Calculated properties

1. TlHF2 [P63/mmc]: Hartree-Fock elastic modulus C33 25.05 GPa, elastic modulus C44 1.92 GPa, Poisson's ratio (Hill) 0.395, longitudinal acoustic velocity (polycrystalline average) 2.089 km s⁻¹, v_t (polycrystal) 0.871 km s⁻¹, elastic Debye temperature θ_D 104.0 K
2. TaNi₂ScO₆ [R3]: PBEsol elastic modulus C33 276.7 GPa, elastic modulus C44 81.90 GPa, highest spin magnetic moment among all atomic sites 1.403 μ_B, Poisson's ratio (Hill) 0.334, longitudinal acoustic velocity (polycrystalline average) 6.441 km s⁻¹, v_t (polycrystal) 3.218 km s⁻¹
3. carbon dioxide [P4₂/mnm], at 4 GPa: rVV10 elastic modulus C33 48.81 GPa, elastic modulus C44 18.81 GPa, Poisson's ratio (Hill) 0.359 [experimental value: CO2 (Pa-3) at ambient pressure: Poisson's ratio = 0.26 (80 K)]
4. SnCo₄Sc₅ [P4/mmm]: LDA elastic modulus C33 201.5 GPa, elastic modulus C44 46.79 GPa, highest spin magnetic moment among all atomic sites 0.000 μ_B, Poisson's ratio (Hill) 0.313, longitudinal acoustic velocity (polycrystalline average) 5.548 km s⁻¹, v_t (polycrystal) 2.895 km s⁻¹
5. NiZr₂As₂ [P6₃/mmc]: r2SCAN elastic modulus C33 174.1 GPa, elastic modulus C44 93.56 GPa, Poisson's ratio (Hill) 0.284, longitudinal acoustic velocity (polycrystalline average) 5.758 km s⁻¹, v_t (polycrystal) 3.161 km s⁻¹, elastic Debye temperature θ_D 403.9 K
6. aluminum monoselenide [P6₃mc]: r²SCAN+D3(BJ) elastic modulus C33 32.50 GPa, elastic modulus C44 7.92 GPa, Poisson's ratio (Hill) 0.249
7. Ti₃RuNb₂ [P6₃/mmc]: PBEsol elastic modulus C33 286.7 GPa, elastic modulus C44 65.05 GPa, Poisson's ratio (Hill) 0.319, longitudinal acoustic velocity (polycrystalline average) 6.059 km s⁻¹, v_t (polycrystal) 3.125 km s⁻¹, elastic Debye temperature θ_D 411.1 K
8. SrLiSeF [P4/nmm]: PBEsol elastic modulus C33 68.61 GPa, elastic modulus C44 35.55 GPa, Poisson's ratio (Hill) 0.240, longitudinal acoustic velocity (polycrystalline average) 4.608 km s⁻¹, v_t (polycrystal) 2.696 km s⁻¹, elastic Debye temperature θ_D 335.9 K